First-principles data

[HSE06] SnO2 (space group Pnma), neutral Sn vacancy (site 2 of 2), 48-atom cell (remark: doubtful): computed max. energy gap near E_F = 1.250 eV; vs experiment: undoped SnO2 (tetragonal): band gap 3.6 eV (bulk value)
[HISS] Ag2 S4 Sn1 Zn1 (space group I-42m): computed max. energy gap near E_F = 1.827 eV, computed highest occupied to lowest unoccupied eigenvalue gap = 1.827 eV
[HSE06] As1 Ga3 In4 P6 (space group R3m), Ge substitutional on P (GeP) (site 1 of 6), 1/18 substitution (remark: doubtful): computed max. energy gap near E_F = 1.042 eV, total magnetization of the cell = 0.000 Bohr magnetons, highest spin magnetic moment among all atomic sites = 0.000 Bohr magnetons
[HSE06] Cl4 Mn1 (space group P2/c), neutral vacancy on the Cl sublattice (VCl) (1-fold site), 30-atom supercell: computed max. energy gap near E_F = 1.679 eV, computed highest occupied to lowest unoccupied eigenvalue gap = 1.679 eV, total magnetization of the cell = 19 Bohr magnetons, highest spin magnetic moment among all atomic sites = 3.718 Bohr magnetons
[HSE06] La2 Mo1 O6 (space group I41/acd), Ru substitutional on Mo (RuMo), 1/4 substitution: computed max. energy gap near E_F = 2.322 eV, computed highest occupied to lowest unoccupied eigenvalue gap = 2.322 eV, total magnetization of the cell = 2 Bohr magnetons, highest spin magnetic moment among all atomic sites = 1.159 Bohr magnetons; vs experiment: La2 Mo1 O6 (I41/acd): optical gap 3.65 eV (at an unstated temperature, by reflection spectroscopy, on a powder)
[DD-RSH-CAM] orthorhombic GeS (space group Pnma), V substituting for Ge, 1 in 16 (remark: doubtful): computed max. energy gap near E_F = 1.752 eV; vs experiment: undoped GeS (Pnma): band gap 1.8 eV (300 K)
[HSE06] O4 Pd1 S1 (space group C2/c), P substitutional on O (PO) (site 2 of 2), 1/32 substitution: computed max. energy gap near E_F = 2.179 eV, computed highest occupied to lowest unoccupied eigenvalue gap = 2.179 eV, total magnetization of the cell = 1 Bohr magnetons, highest spin magnetic moment among all atomic sites = 0.390 Bohr magnetons
[r2SCAN+rVV10] In4 S1 Se3 (space group Imm2): computed max. energy gap near E_F = 0.881 eV, computed highest occupied to lowest unoccupied eigenvalue gap = 0.881 eV
[HSE06] thortveitite (Sc2Si2O7) (space group C2/m), Ti substitutional on Si (TiSi), 1/8 substitution: computed max. energy gap near E_F = 6.108 eV, computed highest occupied to lowest unoccupied eigenvalue gap = 6.108 eV
[r2SCAN+D3(BJ)] S8 Sn3 Ti1 (space group P3m1), N substitutional on S (NS) (site 6 of 8), 1/24 substitution: computed max. energy gap near E_F = 0.666 eV, computed highest occupied to lowest unoccupied eigenvalue gap = 0.666 eV
[HSE06] Hg2 Mg2 S5 Zn1 (space group Cm), neutral Hg-on-S antisite (HgS) (next to 1 Hg and 3 Mg), 30-atom supercell: computed max. energy gap near E_F = 1.327 eV, computed highest occupied to lowest unoccupied eigenvalue gap = 1.327 eV
[TASK] O14 P4 Sr1 V2 (space group P-1): computed max. energy gap near E_F = 2.177 eV, computed highest occupied to lowest unoccupied eigenvalue gap = 0.714 eV